MgZn2O3 [P-3m1], at 9 GPa
functional: PET-MAD-S 1.6 (machine-learned potential)
volume: 9.1 Å³ per atom

trigonal Zr2Ta2TiSe10 [P3m1]
functional: rev-vdW-DF2
volume: 22.9 Å³ per atom

orthorhombic Ca3La3Sn2 [Pmmm], -1.5% biaxial strain in the (001) plane
functional: optB88-vdW
volume: 32.2 Å³ per atom

ilmenite CdTiO3, +2% biaxial strain in the (0001) plane
functional: MACE-MPA-0 (machine-learned potential)
volume: 12.5 Å³ per atom
experiment: unstrained CdTiO3 (R-3): volume 11.85 Å³/atom (diffraction)

ZnMnTe2 [Pmmm]
functional: GGA-PBEsol
volume: 22.6 Å³ per atom

cubic LaAlO3 [Pm-3m], at 9 GPa
functional: DFT-LDA
volume: 10.1 Å³ per atom
experiment: LaAlO3 (Pm-3m) at ambient pressure: volume 11.08 Å³/atom (diffraction)

rhombohedral LaYAl2O6 [R32], -0.75% biaxial strain in the (10-10) plane
functional: r²SCAN
volume: 10.4 Å³ per atom

trigonal Mo2Se3Te [P3m1], +0.8% biaxial strain in the (0001) plane
functional: PBE+D3(BJ)
volume: 21.0 Å³ per atom

hexagonal NaSrP [P-62m], -0.5% biaxial strain in the (0001) plane
functional: GGA-PBE
volume: 25.5 Å³ per atom

cubic KSrH3 [Pm-3m]
functional: GGA-PBEsol
volume: 19.0 Å³ per atom

D022 TiAl3, -2.4% uniaxial strain along [110]
functional: r²SCAN
volume: 15.3 Å³ per atom

trigonal Hf2ZrSe3Te3 [P3m1], -1% biaxial strain in the (0001) plane
functional: PBE+D3(BJ)
volume: 26.1 Å³ per atom

rhombohedral HgPbO3 [R32], -1% biaxial strain in the (0001) plane
functional: GGA-PBE
volume: 15.1 Å³ per atom

orthorhombic Ta2O5 [Cmmm], started as P2/m
functional: CHGNet 0.3.0+D3(BJ) (machine-learned potential)
volume: 14.0 Å³ per atom
experiment: Ta2O5 (Pmmm): volume 12.73 Å³/atom (diffraction)

monoclinic MgCdZn2Se4 [Pm]
functional: MACE-MPA-0+D3(BJ) (machine-learned potential)
volume: 25.1 Å³ per atom

tetragonal Ba2ZrPbO6 [P4/mmm]
functional: GGA-PBEsol
volume: 15.1 Å³ per atom

monoclinic Ga2AlN3 [Cm], -0.75% biaxial strain in the (001) plane
functional: GGA-PBE
volume: 11.3 Å³ per atom

GeSc2SeTe3 [Imm2]
functional: r²SCAN
volume: 28.0 Å³ per atom

Mg4SnGeSi2O12 [P1], +1% biaxial strain in the (100) plane
functional: GGA-PBEsol
volume: 12.0 Å³ per atom

alpha-Sn
functional: GGA-PBE
volume: 36.9 Å³ per atom
experiment: volume 34.19 Å³/atom (diffraction)

La2Sn2O7 [Fd-3m]
functional: PET-MAD-S 1.6+D3(BJ) (machine-learned potential)
volume: 13.9 Å³ per atom

FeCo2Ni [P2/m]
functional: GGA-PBEsol
volume: 10.6 Å³ per atom

trigonal Pt3In5Al [P3m1]
functional: GGA-PBEsol
volume: 20.9 Å³ per atom

GaAlN2 [P3m1], +1% biaxial strain in the (0001) plane
functional: PBE+D3
volume: 11.2 Å³ per atom

orthorhombic Cs2MnTe2 [Ibam], -3% uniaxial strain along [010]
functional: MACE-MPA-0 (machine-learned potential)
volume: 44.1 Å³ per atom
experiment: unstrained Cs2MnTe2 (Ibam): volume 43.20 Å³/atom (diffraction)

orthorhombic PTaF8 [Cmmm]
functional: PBE+D3(BJ)
volume: 15.6 Å³ per atom

tetragonal HfTiO4 [P4/nbm], started as P4/nbm
functional: PW91
volume: 10.6 Å³ per atom

MnNi2Al [Fm-3m], +3% uniaxial strain along [001]
functional: GGA-PBEsol
volume: 11.7 Å³ per atom

tetragonal MgSnO2 [P4mm], at 6 GPa
functional: MACE-MPA-0+D3(BJ) (machine-learned potential)
volume: 15.3 Å³ per atom

GaScAlN3 [I4mm]
functional: GGA-PBE
volume: 10.1 Å³ per atom

tetragonal Ba3Ca3InBiO2 [P-4m2]
functional: revPBE+D3(BJ)
volume: 28.1 Å³ per atom

cubic Sr3AsSb [Pm-3m], at 1.5 GPa
functional: revTPSS
volume: 37.8 Å³ per atom